[LMBJ] inverse spinel Mg₂SnO₄ (Imma): calculated smallest direct gap = 4.963 eV
[M08-SO] radium strontium bromide RaSrBr₄ (R3̄m), under biaxial strain of +3% in the (0001) plane, other dimensions fixed: calculated smallest direct gap = 6.495 eV
[r²SCAN] scandium indium nitride Sc₃InN₄ (Pmmm), (010)-plane biaxial strain: -1.2%: calculated smallest direct gap = 1.136 eV
[OFR2] CdZnSe2 (P63mc), on the lattice of HgZnSe2: calculated smallest direct gap = 0.811 eV [observed: unstrained CdZnSe2 (alloy, F-43m): band gap 2.1 eV (experimental value quoted from Adachi's 2009 compilation)]
[HSE] SrMg₂SbBi (P3m1): calculated smallest direct gap = 1.548 eV
[r2SCAN+rVV10] PNbO₄ (Cmcm): calculated smallest direct gap = 2.632 eV
[GW (G0W0 from r2SCAN)] Al₃Sb₂As (Cm): calculated smallest direct gap = 1.503 eV
[HSE] Sc4GaB3O12 (P-1): calculated smallest direct gap = 5.166 eV